First-principles data

W-Au compound WAu₃ (No. 225) | r2SCAN | mean atomic volume 17.0 Å³/atom
cesium silver arsenide Cs₃Ag₃As₂ (No. 166) | PET-OMat-S+D3(BJ) (machine-learned potential) | mean atomic volume 32.6 Å³/atom
In4NPAs2 (Pmm2) | r2SCAN | mean atomic volume 24.1 Å³/atom
α-quartz GeO2 (P3121) | r2SCAN | mean atomic volume 13.6 Å³/atom [measured: volume 13.53 Å³/atom (diffraction)]
AlSiO₃ (No. 162) | Hartree-Fock | mean atomic volume 10.6 Å³/atom
Al₅GaSbAs₅ (No. 25) | PBEsol | mean atomic volume 23.8 Å³/atom
Ge (No. 96) | PET-OMAD-S (machine-learned potential) | mean atomic volume 20.2 Å³/atom [measured: volume 20.45 Å³/atom (diffraction)]
Mg-Ta-Rh compound MgTa₄Rh₅ (No. 123) | r2SCAN | mean atomic volume 15.5 Å³/atom
Ni6Co2Cu3Al (Immm) | PBEsol | mean atomic volume 10.8 Å³/atom
Ta6Nb (R-3) | PET-OMat-S (machine-learned potential) | mean atomic volume 18.3 Å³/atom
titanium gallium carbide Ti₂GaC (No. 160) | PET-OMAD-S (machine-learned potential) | mean atomic volume 13.4 Å³/atom
rhombohedral BiBaO₃ | PBEsol | mean atomic volume 16.4 Å³/atom [measured: volume 16.52 Å³/atom (diffraction)]
Nb-W compound Nb₃W₁₃ (No. 38) | PBEsol | mean atomic volume 16.0 Å³/atom
Fe-Pt-Ni compound Fe₂Pt₃Ni (No. 123) | EAM (force field) | mean atomic volume 12.8 Å³/atom
tungsten ruthenium silicide WRu₂Si (No. 123) | r2SCAN+SOC | mean atomic volume 13.5 Å³/atom
Ta5Zn (P2/m) | PET-OMat-S (machine-learned potential) | mean atomic volume 17.6 Å³/atom
Ni₆BSn₂ (No. 225) | MACE-MPA-0 (machine-learned potential) | mean atomic volume 12.3 Å³/atom
Co-Pt-Ni compound Co₃Pt₃Ni₂ (No. 71) | PBEsol | mean atomic volume 12.3 Å³/atom
TiHf2PtSe8 (P2/m) | rev-vdW-DF2 | mean atomic volume 23.3 Å³/atom
Pb₂Cd₂PAs₃ (No. 5) | WC | mean atomic volume 29.2 Å³/atom
Ag8Sn (I4/mmm) | PBEsol | mean atomic volume 17.3 Å³/atom
VRhNi2 (P4/mmm) | PBEsol | mean atomic volume 11.7 Å³/atom
Fe-Ga compound FeGa₃ (No. 136) | MACE-MPA-0 (machine-learned potential) | mean atomic volume 15.8 Å³/atom [measured: volume 16.12 Å³/atom (diffraction)]
Co-Cu-Al compound Co₃Cu₂Al₈ (No. 65) | r2SCAN | mean atomic volume 14.1 Å³/atom
copper niobium oxide CuNbO₃ (No. 148) | PBEsol | mean atomic volume 11.1 Å³/atom [measured: CuNbO3 (C2/m): volume 13.54 Å³/atom (diffraction)]
TiSnSb (Fddd) | r2SCAN | mean atomic volume 21.8 Å³/atom [measured: volume 21.56 Å³/atom (diffraction)]
Ni-Ag-Al compound NiAg₇Al₈ (No. 221) | HSE06 | mean atomic volume 16.0 Å³/atom
ordered Rb₀.₅Li₀.₅Br (No. 71) | LDA | mean atomic volume 28.6 Å³/atom [measured: Rb0.5Li0.5Br (Cmcm): volume 31.56 Å³/atom (diffraction)]
magnesium zinc telluride Mg₂ZnTe₃ (No. 9) | PBEsol | mean atomic volume 31.5 Å³/atom
Zr2TaTiO8 (C222) | SevenNet-l3i5 (machine-learned potential) | mean atomic volume 13.8 Å³/atom
MgAsTe₂Br (No. 12) | GAM | mean atomic volume 34.8 Å³/atom
GaIn₃Sb₃As (No. 6) | r2SCAN (remark: doubtful: this method may have relaxed the cell to another structure than the given one) | mean atomic volume 31.8 Å³/atom